Computed values

InTe (space group P63/mmc, No. 194), -3.6% biaxial strain in the (0001) plane / PBE+D3(BJ) (remark: without LO-TO splitting) / highest zone-center phonon frequency: 213 cm⁻¹
Fe3Pt2Mn3 (space group P-4m2, No. 115) / PET-OMat-S (machine-learned potential) (remark: not the ground state) / shear modulus (Hill average): 73.73 GPa / Young's modulus (Hill average): 181.1 GPa / elastic constant C11: 174.4 GPa / elastic constant C12: 92.68 GPa / elastic constant C13: 80.54 GPa / elastic constant C33: 148.7 GPa
pyrochlore Cd2Ta2O7 / PBE / density: 8.017 g/cm³ / mean distance to the nearest neighbour: 2.063 Å / lattice constant a: 10.50 Å / mean distance from the Ta site to its 6 nearest neighbours: 1.985 Å [lab value: a = 10.376 Å (cubic, romeite type)]
TiAu2 (space group I4/mmm, No. 139), +1.6% biaxial strain in the (001) plane / MACE-MPA-0 (machine-learned potential) / volume: 17.5 Å³ per atom [lab value: unstrained TiAu2 (I4/mmm): volume = 16.74 Å³/atom (diffraction)]
PbI2, free-standing 2D crystal, -1% biaxial strain in its plane / PBE0@PBE / theoretical smallest direct gap: 4.312 eV
RbAsF6 (space group R-3, No. 148) / PBE0 / theoretical smallest direct gap: 8.081 eV
BePr3PSe4 (space group P-43m, No. 215), at 3 GPa / PBEsol / lattice constant a: 6.102 Å / density: 5.689 g/cm³ / mean distance to the nearest neighbour: 2.476 Å / shortest distance from Be to its first shell of neighbours: 2.135 Å / longest distance from Be to its first shell of neighbours: 2.135 Å / change in volume: -4.470 %
ordered AgGa1.5Al1.5 (space group P-4m2, No. 115) / PBEsol / density of states within about 0.2 eV of the Fermi level: 0.355 states/eV per atom
Mo2BC (space group I-4m2, No. 119), -1% biaxial strain in the (001) plane / PBEsol / lattice constant a: 3.069 Å / lattice constant c: 16.64 Å / density: 9.103 g/cm³ / mean distance to the nearest neighbour: 2.058 Å / shortest distance from Mo to its first shell of neighbours: 2.265 Å / longest distance from Mo to its first shell of neighbours: 2.466 Å [lab value: unstrained Mo2BC (Cmcm): density = 8.74 g/cm³ (from unit cell)]
PbCdTe2 (space group R-3m, No. 166), -0.75% biaxial strain in the (0001) plane / r2SCAN+rVV10 (remark: doubtful) / density of states within about 0.2 eV of the Fermi level: 0.059 states/eV per atom
LaGdB12 (space group Fm-3m), -1% uniaxial strain along [110] / PBEsol / density: 5.112 g/cm³ / mean distance to the nearest neighbour: 1.829 Å / shortest distance from B to its first shell of neighbours: 1.634 Å / longest distance from B to its first shell of neighbours: 1.747 Å / mean transverse strain: 0.296 %
ordered Ge0.625Si0.375 (space group P3m1, No. 156), +1.6% uniaxial strain along [1-100], other dimensions held / PBEsol / mean distance to the nearest neighbour: 2.416 Å / shortest distance from Ge to its first shell of neighbours: 2.401 Å / longest distance from Ge to its first shell of neighbours: 2.481 Å
GaS, free-standing 2D crystal, +3% uniaxial strain in its plane, at right angles to a shortest lattice vector / PBE0@PBE / ionization potential: 7.08 eV
antiperovskite Cr3PtN / PBE / net magnetic moment: 0.28 μB per atom
La2GaAl2As (space group Imm2, No. 44), +0.8% biaxial strain in the (001) plane / PBEsol / longest distance from As to its first shell of neighbours: 2.524 Å / strain normal to the (001) plane: -0.495 %
Si2CGe (space group P3m1, No. 156), -2.4% uniaxial strain along [0001] / r2SCAN (remark: without LO-TO splitting) / highest zone-center phonon frequency: 754 cm⁻¹
NbMoNi4Al2 (space group P4/mmm, No. 123), +4.5% shear strain between [001] and [100] / PBE / density of states within about 0.2 eV of the Fermi level: 0.615 states/eV per atom
GeTi3O8 (space group P-4m2, No. 115), on the lattice of HfTi3O8 / PBE / lowest optical phonon at the zone centre (negative if imaginary): 49.49 cm⁻¹ / mean electronic relative permittivity: 6.213 / long-wavelength refractive index (mean over directions): 2.493 / birefringence (extraordinary less ordinary index): -0.023
Sr2HfRuO6 (space group I4/m, No. 87), on the lattice of Sr2TiRuO6 / r2SCAN / net magnetic moment: 0.20 μB per atom
Sc3C2Cl (space group P-3m1, No. 164) / AM05 / formation energy: -0.98 eV per atom
ordered Ba0.5Ca0.5HfO3 (space group Pmm2, No. 25) / rSCAN / theoretical band gap: 4.17 eV
InGaTe2 (space group P-6m2) / PBE+D3 / formation energy: -0.45 eV per atom
HgZnSTe (space group P3m1) / LDA / formation energy: -0.32 eV per atom
cubic LaAlO3, +3% biaxial strain in the (110) plane, other dimensions held / GW (G₀W₀@PBEsol) / theoretical smallest direct gap: 4.773 eV [lab value: unstrained LaAlO3 (perovskite, R-3c): band gap = 5.6 eV]
In3Au5O4 (space group C2/m, No. 12) / PBE+D4 / formation energy: -0.15 eV per atom
PbSi2CGe2 (space group P3m1, No. 156) / PBE / formation energy: 0.34 eV per atom
Ba2ZrSi2O8 (space group P4bm), -1.5% biaxial strain in the (001) plane / PBE / volume: 15.6 Å³ per atom
Pb5C2Ge3 (space group I-4m2) / PBEsol / density of states within about 0.2 eV of the Fermi level: 0.172 states/eV per atom
ordered Mg0.5Zn0.5Te (space group P-4m2, No. 115), +1.6% biaxial strain in the (110) plane / PBE / hole mass (harmonic mean over directions): 0.279 m_e / energy relative to the unstrained cell: 2.150 meV/atom / mean in-plane stress, positive in tension: 0.696 GPa
KInS2 (space group R-3m, No. 166) / PBEsol / volume: 23.5 Å³ per atom [lab value: KInS2 (C2/c): volume = 27.91 Å³/atom (diffraction)]
Sn4Ge3Pb3 (space group Imm2, No. 44) / MACE-MPA-0 (machine-learned potential) / shear modulus (Hill average): 8.91 GPa / Young's modulus (Hill average): 24.51 GPa / Poisson's ratio (Hill average): 0.376 / longitudinal speed of sound in a polycrystal: 2.628 km/s / transverse speed of sound in a polycrystal: 1.171 km/s / elastic Debye temperature: 121.9 K
NaCl-type ZnTe / CHGNet 0.3.0 (machine-learned potential) / shear modulus (Hill average): 10.34 GPa / Young's modulus (Hill average): 28.78 GPa / elastic constant C11: 55.34 GPa / elastic constant C12: 38.82 GPa / elastic constant C44: 12.02 GPa / Poisson's ratio (Hill average): 0.392 [lab value: ZnTe (F-43m): shear modulus = 23.5 GPa, Young's modulus = 61.1 GPa, Poisson's ratio = 0.31]